Calculated properties

formula  symmetry  case  experiment  theory  result
Ba2NiCu  #160  -  -  DFT (r2SCAN)  density of states within about 0.2 eV of the Fermi energy 0.976 states/eV per atom; mean Fermi velocity ⟨vF⟩ 2.858 10⁵ m/s
cementite-type Cr3C  -  (001) face, film 6.7 angstroms in thickness  -  DFT (PBEsol)  density of states within about 0.2 eV of the Fermi energy 0.793 states/eV per atom
ZrTi2Nb6  C2/m  (100) surface, 9.6 Å film  -  WC  density of states within about 0.2 eV of the Fermi energy 1.390 states/eV per atom
PrAlGe  #109  -  ordered moment 2.29 μB (for Pr, at 1.6 K, by neutron diffraction, on a powder)  PBEsol+SOC  density of states within about 0.2 eV of the Fermi energy 3.193 states/eV per atom; largest local spin magnetic moment μ_spin 1.927 μB; largest magnitude of the atomic orbital moment μL 1.994 μB
CaGa3Al  #107  -  -  DFT (PBEsol)  density of states within about 0.2 eV of the Fermi energy 0.207 states/eV per atom
Ca3Cu2O5  #71  (010) face, film 3.8 angstroms in thickness  -  optPBE-vdW  density of states within about 0.2 eV of the Fermi energy 0.549 states/eV per atom
Sc5PtIn4  #123  (110) face, film 9.2 angstroms in thickness  -  DFT (r2SCAN)  density of states within about 0.2 eV of the Fermi energy 0.635 states/eV per atom
TiCoNi2Al2  Cmmm  (010) surface, 18.6 Å film  -  optPBE-vdW  density of states within about 0.2 eV of the Fermi energy 0.501 states/eV per atom
Hf2NiP  P21/m  -  -  DFT (LDA)  density of states within about 0.2 eV of the Fermi energy 0.615 states/eV per atom
LiPdH  P4/mmm  (110) surface, 3.9 Å film  -  r2SCAN+SOC  density of states within about 0.2 eV of the Fermi energy 0.112 states/eV per atom
Fe3Pt2Pd  #10  (001) face, film 19.6 angstroms in thickness  -  DFT (r2SCAN)  density of states within about 0.2 eV of the Fermi energy 0.638 states/eV per atom; spin polarisation near the Fermi level -56.64 %; largest local spin magnetic moment μ_spin 3.282 μB
Y4AuCu2Zn  #166  -  -  DFT (PBEsol)  density of states within about 0.2 eV of the Fermi energy 0.672 states/eV per atom; polycrystalline shear modulus in the Voigt-Reuss-Hill approximation 35.68 GPa; Young's modulus (Voigt–Reuss–Hill average) 93.08 GPa; C11 130.4 GPa; C12 56.13 GPa; C13 53.35 GPa
Cu2ZrTe3  #12  (001) face, film 7.1 angstroms in thickness  -  DFT (PBEsol)  density of states within about 0.2 eV of the Fermi energy 0.121 states/eV per atom
SrRh2Ga2  #139  -  -  SOGGA  density of states within about 0.2 eV of the Fermi energy 0.327 states/eV per atom
V3W3N4  #99  -  -  DFT (PBEsol)  density of states within about 0.2 eV of the Fermi energy 0.448 states/eV per atom; polycrystalline shear modulus in the Voigt-Reuss-Hill approximation 190.4 GPa; Young's modulus (Voigt–Reuss–Hill average) 482.1 GPa; C11 576.1 GPa; C12 273.2 GPa; C13 195.2 GPa
Ti2CAs  #166  (11-20) face, film 9.5 angstroms in thickness  -  DFT (PBEsol)  density of states within about 0.2 eV of the Fermi energy 0.554 states/eV per atom